Computed values

compound; space group; functional; remark; volume [Å³ per atom]; lab value
ordered Ca3Sn0.5Ge0.5O; #51; SevenNet-l3i5+D3(BJ) (machine-learned potential); -; 21.3; -
Bi2Sb4STe8; #8; r²SCAN+rVV10; -; 32.6; -
CaPb2SnS4; #10; MACE-MPA-0 (machine-learned potential); -; 26.0; -
Rb2TeSe2; Cmc21; MACE-MPA-0+D3(BJ) (machine-learned potential); -; 35.2; -
Cu2SnTe3; #44; PET-OMat-S (machine-learned potential); -; 29.4; -
SnTe2; #137; DFT (LDA); doubtful: it relaxed to a cell whose proportions differ from the given one's by over 8%; 33.8; -
Mg2La4HgSn; #47; OFR2; doubtful: the cell isn't fully relaxed; 29.7; -
Pd8AuSn2; C2/m; DFT-r2SCAN; -; 16.1; -
Ca3ZnIn4N4; #107; GAM; -; 18.7; -
AgGaS2; #156; DFT-PBEsol; -; 18.5; AgGaS2 (I-42d): volume 21.15 Å³/atom (diffraction)
AgCd2AlO4; #121; MACE-MPA-0 (machine-learned potential); -; 15.0; -
Cs2AgCoI6; #164; DFT-r2SCAN; -; 40.4; -
MgAgZn2; I-4m2; DFT-r2SCAN; -; 16.0; -
Au3Ag2In2; #12; DFT-PBEsol; -; 18.7; -
CdGeO3 ilmenite; #148; DFT-r2SCAN; -; 11.4; CdGeO3 (C2/c): volume 13.41 Å³/atom (diffraction)
AuAsTe; #12; DFT-r2SCAN; -; 24.7; -
FeInGaSe4; I-4; PET-OMat-S (machine-learned potential); -; 26.6; -
ordered CaRu2BSn0.5Si1.5; #107; DFT-HSE06; -; 15.7; -
Mn4GaGe; #63; DFT-PBEsol; -; 12.5; -
GeO; #29; rev-vdW-DF2; -; 16.4; -
Li2GeF6; P42/mnm; DFT-r2SCAN; -; 10.1; Li2GeF6 (P321): volume 10.48 Å³/atom (diffraction)
ZrTi6Sn4; R-3m; DFT-r2SCAN; -; 19.3; -
Ca2SiSe4; #65; CAM-B3LYP; -; 27.3; -
Nb3SnC; #63; DFT-PBEsol; -; 15.9; -